Calculated properties

## L10 PtNi, (110) face, 11.5 Å slab
DFT-PBE results
surface energy per unit area: 2.01 J/m^2

## Al3InAsSb3 (R3m), (11-20) surface, 17.3 Å film
MACE-MPA-0+D3(BJ) (machine-learned potential) results
surface energy per unit area: 0.89 J/m^2

## wolfram, (111)-oriented slab, t ≈ 7 Å, outermost W atoms replaced with Nb
optB86b-vdW results
calculated E_gap: 0.00 eV

## Sb2SeTe2 (R3m, rhombohedral), 2D sheet, 1L
PBE+D3 results
calculated lowest direct bandgap: 0.957 eV
experiment: bulk Sb2SeTe2 (alloy, R-3m): band gap = 0.24 eV (300 K, infrared transmission)